When B1 YbAs is calculated with r²SCAN, the largest atomic moment is 0.47 μB, the magnetisation is 0.00 T, the size of the spin polarisation at Fermi level is 0.0 % and the lead of parallel spins over the best other order is -21 meV per magnetic atom. Experiment gives it an ordered moment of 0.85 μB (rock salt, for Yb, earlier experiment).

When NaCuFe2S4 (space group Cm) is calculated with r²SCAN, the volume is 22 Å³ per atom.

When KSi2N3 (space group C2/c) is calculated with HSE06, the theoretical band gap is 5.2 eV.

When MgF2·5H2O (space group P-1) is calculated with DD-r2SCANH, the excess of the least direct gap over the band gap by DD-r2SCANH is 0.08 eV.

When YIn3Cl6 (space group P21) is calculated with G0W0 with the Bethe-Salpeter equation (from r2SCAN), the theoretical optical gap by G0W0 and the Bethe-Salpeter equation is 4.14 eV, the energy of the lowest direct exciton by G0W0 and the Bethe-Salpeter equation is 4.15 eV and the theoretical binding energy of the exciton that the optical gap counts is 0.58 eV.

We ran r2SCAN+rVV10 on CuWCl6 (space group R3) and found that its volume is 23 Å³ per atom.

We ran r²SCAN on Os2Be2Si (space group I4/mmm) and found that its volume is 11 Å³ per atom.

When YFeCoGe2 (space group I-4m2) is calculated with r²SCAN, the density is 7.06 g/cm³, the energy above competing phases is 39 meV/atom, the cohesive energy is 4.73 eV/atom and the states at Fermi level is 0.39 per eV per atom.

We ran r²SCAN on Ni3Cu (space group R-3m) (remark: the magnetic order is undecided) and found that its net magnetic moment is 0.5 μB per atom.

When NaYbTeBr (space group P4/mmm) is calculated with r2SCAN+rVV10, the density is 5.80 g/cm³, the energy above competing phases is 76 meV/atom and the cohesive energy is 3.58 eV/atom.

We ran r2SCAN+rVV10 on KCa(OH)3 (space group R3c) and found that its density is 2.22 g/cm³, its energy above competing phases is 46 meV/atom and its cohesive energy is 4.13 eV/atom.

We ran HSE06 on Ra3(O2)F4 (space group P21/c) and found that its theoretical band gap is 4.6 eV.

We ran r2SCAN+U on SrCoO2 (space group P3121) and found that its density is 4.87 g/cm³ and its energy above competing phases is 23 meV/atom.

We ran r2SCAN+rVV10 on RuOF3 (space group Cmc21) and found that its formation energy is -1.7 eV per atom.

We ran r²SCAN on Pt2IrO4 (space group P42/mmc) and found that its formation energy is -0.6 eV per atom.

When AcF3 (space group P63/mmc) is calculated with r²SCAN, the shear modulus is 36.9 GPa and the Young's modulus is 100 GPa.